Computed values

Crystal; Symmetry; Case; Functional; Result; measured
Li2CdI4; No. 12; -; evGW0@r2SCAN; calculated smallest direct gap 4.241 eV; -
Ge2Bi2STe4; No. 160; -; HSE06; calculated smallest direct gap 1.203 eV; -
calcium ferrate(VI); No. 88; -; HSE06; "calculated smallest direct gap 3.084 eV; largest spin moment on one atom 1.480 μB"; -
Ba3B2Hf3O12; P-62m; -; r2SCAN+D3(BJ)-ATM; calculated smallest direct gap 4.380 eV; -
InGa5P5As; No. 156; -; B3LYP; calculated smallest direct gap 2.049 eV; -
ordered In0.25Al0.75P0.25As0.75; No. 25; -; evGW@r2SCAN; calculated smallest direct gap 2.204 eV; -
pyrite-type stannic oxide; No. 205; -; PBEsol; calculated smallest direct gap 0.924 eV; SnO2 (P42/mnm): band gap = 3.6 eV (300 K, optical)
ordered Sc0.75Ga0.25N; No. 12; -; HSEsol; calculated smallest direct gap 2.313 eV; -
Zr2Te3SeCl4; No. 8; applied [100]–[010] shear of +3%; r2SCAN0; "calculated smallest direct gap 2.419 eV; energy relative to the unstrained cell 2.187 meV/atom; shear stress 0.772 GPa"; -
CdZn2S3; No. 119; under biaxial strain of +1.5% in the (001) plane; AM05+U; calculated smallest direct gap 1.801 eV; -
aluminum antimonide; No. 216; -1% uniaxial strain parallel to [111]; PBEsol+D3(BJ); calculated smallest direct gap 1.437 eV; unstrained AlSb (zincblende, F-43m): smallest direct gap = 2.22 eV (298 K, electroreflectance)
AgHS; No. 39; (100) in-plane biaxial strain of +1.5%, no out-of-plane cell relaxation; HSE06+D3; "calculated smallest direct gap 3.587 eV; energy relative to the unstrained cell 0.792 meV/atom; mean in-plane stress, positive in tension 0.533 GPa"; -